compound & space group & system & measured & functional & remark & result \\
\hline
WSSe & P3m1, #156 & two-dimensional structure, 1L nanosheet & - & r2SCAN+D3(BJ) & doubtful & reciprocal of the direction-averaged inverse hole effective mass 0.438 m_0 \\
β-quartz GeO$_{2}$ & - & - & GeO2 (P42/mnm): volume 9.20 Å³/atom (diffraction) & r2SCAN & - & cell volume per atom 16 Å^3/atom \\
ordered CdSe$_{0.25}$Te$_{0.75}$ & R3m, #160 & (11$\bar{2}$0)-oriented surface, 11.5 Å slab & - & PBE & - & γ$_{surf}$ 0.2 J/m2 \\
NiPdGe & P4/nmm, #129 & - & - & PBE & - & cell volume per atom 14 Å^3/atom \\
SiO$_{2}$ & Pna2$_{1}$, #33 & (010)-oriented surface, 7.1 Å slab & SiO2 (phase not stated): mean surface energy 0.2577 J/m² (powder, filler surface in air, sum of dispersion and polar components, gravimetric wetting measurement) & PW91 & - & γ$_{surf}$ 2.0 J/m2 \\
CoCdSb4 & P21/c & - & - & WC & - & bulk elastic modulus 80 GPa \\
MnLi$_{2}$O$_{2}$F & Cc, #9 & (010)-oriented surface, 4.4 Å slab & - & PBEsol & - & largest local spin magnetic moment μ$_{spin}$ 2.827 μ_B \\
Pb3Sn2Se2S3 & C2/m & - & - & PBEsol & - & formation energy per atom -0.5 eV per atom \\
TaRhO$_{4}$ & I4$_{1}$md, #109 & (110)-oriented surface, 9.5 Å slab & - & revTPSS & - & EA 5.8 eV \\
TaP & I4$_{1}$md, #109 & - & a = 3.319, c = 11.341 Å (NbAs type), density 10.9 g/cm³ (NbAs type) & PBE & - & unit cell dimension a 3.338 Å; c-axis lattice parameter 11.40 Å; density 11.08 g cm⁻³; mean distance to the closest neighbouring atom 2.532 Å; mean bond length at the P site for 6-fold coordination 2.539 Å \\
Ga$_{2}$Li$_{3}$ & R$\bar{3}$m, #166 & (0001)-oriented surface, 13.8 Å slab & - & PBE & - & E$_{vac}$ − E$_{F}$ 4.2 eV \\
AlGaInN$_{3}$ & P3m1, #156 & neutral Al antisite on the Ga site (Al$_{\mathrm{Ga}}$) (site 2 of 2), 36-atom supercell & - & PBEsol & - & average outward movement of the atoms coordinating the defect site -0.045 Å; largest atomic shift in the host crystal 0.055 Å \\
tetragonal ZrO$_{2}$ & - & (100)-oriented surface, 7.2 Å slab & bulk ZrO2 (tetragonal, P42/nmc): band gap 5.8 eV & HSE06 & - & theoretical band-gap energy 5.1 eV \\
ZnO & F$\bar{4}$3m, #216 & (110)-oriented surface, 6.5 Å slab & ZnO (P63mc): electron affinity 4.5 eV & PBE+D4 & - & EA 4.7 eV \\
In3AsSb2 & Cm & neutral Sb vacancy, under +2.25% of biaxial strain in the (001) plane, 30-atom cell, from the pure elements & - & PET-MAD-S 1.6 (machine-learned potential) & - & defect formation energy 2.6 eV \\
Mg$_{4}$GeSiO$_{8}$ & P3m1, #156 & neutral vacancy on the O sublattice (V$_{\mathrm{O}}$) (site 4 of 4), 28-atom supercell, elemental reference states & - & SevenNet-l3i5 (machine-learned potential) & - & defect formation energy 4.2 eV \\
Al$_{8}$Cr$_{4}$Th & I4/mmm, #139 & - & - & PBEsol & - & unit cell dimension a 8.940 Å; c-axis lattice parameter 4.971 Å \\
CaPd2P2 & I4/mmm & (100) surface, 8.2 Å film & - & PBE & doubtful: it includes the strain energy of another functional's geometry & γ$_{surf}$ 1.0 J/m2 \\
β-Sn$_{3}$N$_{4}$ & - & (0001)-oriented surface, 6.9 Å slab & - & PBE & - & EA 5.5 eV \\
HfAgGe & I4/mmm & neutral Hf interstitial, 30-atom cell & - & PBE+rVV10L & - & density of states within about 0.4 eV of the Fermi energy 0.358 states/eV per atom \\
ThRu2Ge2 & I4/mmm & (100) surface, 6.4 Å film & - & PBEsol & - & γ$_{surf}$ 2.1 J/m2 \\
InAl$_{3}$Sc$_{6}$N$_{10}$ & Amm2, #38 & - & - & r2SCAN & - & theoretical band-gap energy 0.8 eV \\
Cu2ZnSnS4 & I-4 & neutral Sn-on-S antisite, 32-atom cell, from the pure elements & - & PBEsol & doubtful: it includes the strain energy of another functional's geometry & defect formation energy 2.0 eV \\
SnPb$_{5}$O$_{6}$ & Pm, #6 & two-dimensional structure, 1L nanosheet & - & PBE0@PBE & - & theoretical band-gap energy 3.9 eV \\
BiNa$_{3}$ & Fm$\bar{3}$m, #225 & neutral vacancy on the Bi sublattice (V$_{\mathrm{Bi}}$), 32-atom supercell & - & PBEsol+D3(BJ) & - & net spin magnetic moment per cell 1.04 μ_B; largest local spin magnetic moment μ$_{spin}$ 0.010 μ_B \\
Ga$_{6}$Te$_{3}$Se$_{2}$S & - & two-dimensional structure & - & r2SCAN & - & formation energy per atom -0.5 eV per atom \\
BiSbSe2Te & R3m & neutral Bi-on-Sb antisite, 35-atom cell & - & PBE+D3(BJ) & - & average outward movement of the atoms coordinating the defect site 0.059 Å; largest atomic shift in the host crystal 0.094 Å \\
TiZrPb$_{2}$O$_{6}$ & Amm2, #38 & - & - & GW (G0W0@PBE) & - & theoretical band-gap energy 2.6 eV \\
TlAgTe & Pnma, #62 & (010)-oriented surface, 4.9 Å slab & - & MACE-MPA-0 (machine-learned potential) & - & γ$_{surf}$ 0.1 J/m2 \\
MoTiSe$_{4}$ & P$\bar{6}$m2, #187 & - & - & LDA & - & density of states within about 0.4 eV of the Fermi energy 0.295 states/eV per atom \\
rock-salt SnTe & Fm$\bar{3}$m, #225 & (001)-oriented surface, 12.5 Å slab & - & LDA+SOC & doubtful: it includes the strain energy of another functional's geometry & γ$_{surf}$ 0.3 J/m2 \\
NiAl3 & Pnma & - & - & MS2 & - & density of states within about 0.4 eV of the Fermi energy 0.277 states/eV per atom \\